Calculated properties

r²SCAN predicts that TiAl2 [I41/amd] (-0.75% biaxial strain in the (001) plane) has a volume of 16 Å³ per atom. Experiment gives unstrained TiAl2 (Cmmm) a volume of 16.09 Å³/atom (diffraction).

HSE predicts that MgIn2SnO6 [P-6m2] has a volume of 13 Å³ per atom.